Computed values

Crystal & Space group & System & Theory & Remark & Result & expt. \\
\hline
titanium(III) oxide (Ti2O3) & Immm & P incorporated on the O sublattice (site 1 of 2), substituted fraction x = 1/27 & LDA & - & density of states within about 0.4 eV of the Fermi level 0.548 states/eV per atom & - \\
Hf3Zn2In & P4/mmm & (1 1 0) surface, d_slab = 8.5 Å & HSEsol & - & calculated band gap 0.00 eV & - \\
NiAu3As8 & R-3 & Pd substituting for Au, 8.33% Pd & r2SCAN+rVV10 & - & density of states within about 0.4 eV of the Fermi level 0.391 states/eV per atom & - \\
VRuCoGa & F-43m & - & PBEsol & - & density of states within about 0.4 eV of the Fermi level 0.887 states/eV per atom; spin polarisation near the Fermi level 48.43 %; largest spin moment on one atom 0.682 μB & - \\
LaIn6 & P4/nbm & - & PBEsol & without LO-TO splitting & highest zone-center phonon 190 cm-1 & - \\
ZrPt5Zn4 & P4/mmm & (110) surface, 4.1 Å film & r²SCAN & - & work function 4.49 eV & - \\
TiPd5Cu2 & I4/mmm & (100) surface, 5.9 Å film & HSE06 & - & density of states within about 0.2 eV of the Fermi level 0.359 states/eV per atom & - \\
MnPdAl2 & P4/mmm & - & PBEsol+DMFT & - & largest lasting moment of a d shell in the paramagnet 2.523 μB; largest instantaneous moment of a d shell 2.938 μB & - \\
Mg2Rh4SnGe & P4/mmm & neutral O interstitial, simulation box of 32 atoms & PBEsol & - & density of states within about 0.4 eV of the Fermi level 0.320 states/eV per atom & - \\
HfZr2SiC4 & P3m1 & (11-20) surface, d_slab = 5.2 Å & HSE06 & - & surface energy 1.68 J/m2 & - \\
KRuPb2O6 & P2_1/c & (0 1 0) surface, d_slab = 9.4 Å & PBEsol & - & density of states within about 0.2 eV of the Fermi level 0.302 states/eV per atom; largest spin moment on one atom 0.849 μB & - \\
La3LuTe2SeS & Pm & - & PBEsol & - & longitudinal speed of sound in a polycrystal 4.026 km/s; transverse speed of sound in a polycrystal 2.147 km/s; elastic Debye temperature 236.3 K & - \\
Nd2Fe2O3Se2 & I4/mmm & (1 0 0) surface, d_slab = 3.9 Å & EV93 & - & density of states within about 0.2 eV of the Fermi level 0.290 states/eV per atom; spin polarisation near the Fermi level 22.18 %; largest spin moment on one atom 3.308 μB & - \\
Y2FeCo3 & P6_3/mmc & - & SevenNet-l3i5 (machine-learned potential) & - & bulk modulus 82 GPa & - \\
LuSbI6 & C2 & Br incorporated on the I sublattice (site 3 of 3), substituted fraction x = 1/24 & DD-r2SCANH & - & calculated widest gap near the Fermi level 3.609 eV; calculated gap between filled and empty levels 3.609 eV & - \\
Ta3MnSe8 & Imm2 & Bi incorporated on the Se sublattice (site 4 of 4), substituted fraction x = 1/16 & HSEsol & not the ground state & net spin moment of the cell 6.783 μB; largest spin moment on one atom 3.862 μB & - \\
LaYAg2 & Fm-3m & (1 1 0) surface, d_slab = 7.8 Å & PBEsol & doubtful & density of states within about 0.2 eV of the Fermi level 1.179 states/eV per atom & - \\
Al4ZrTi2O12 & R-3 & - & HSE06 & - & density 4.384 g/cm³; mean distance to the nearest neighbour 1.869 Å; lattice constant a 4.869 Å; lattice constant c 26.95 Å; mean distance from Ti to its 6 nearest neighbours 1.967 Å; mean distance from Zr to its 6 nearest neighbours 2.107 Å & - \\
cubic titanium trialuminide & - & (1 1 1) surface, d_slab = 11.4 Å & HSE06 & - & density of states within about 0.2 eV of the Fermi level 0.244 states/eV per atom & - \\
Ca3SeC3 & P-6m2 & (11-20) surface, d_slab = 6.1 Å & r2SCAN+D3(BJ)-ATM & - & surface energy 1.12 J/m2 & - \\
BaPdP & P-6m2 & - & sX-LDA & - & calculated band gap 0.00 eV & - \\
Mg3IrGa3Ge2 & P-62m & (10-10) surface, d_slab = 5.9 Å & PBEsol & - & work function 4.24 eV & - \\
Au3SnBi3 & - & film with its surfaces parallel to the (10-11) planes, thickness t ≈ 14 Å (ordered-cell indices), Sb substitution at the outermost Bi sites & r²SCAN & - & density of states within about 0.2 eV of the Fermi level 0.372 states/eV per atom & - \\
Na2Ga2GeS6 & Fdd2 & neutral Ga vacancy, simulation box of 44 atoms & HSE06 & - & calculated widest gap near the Fermi level 1.677 eV; calculated gap between filled and empty levels 1.677 eV; net spin moment of the cell 1 μB; largest spin moment on one atom 0.371 μB & undoped Na2Ga2GeS6 (Fdd2): band gap 3.1 eV \\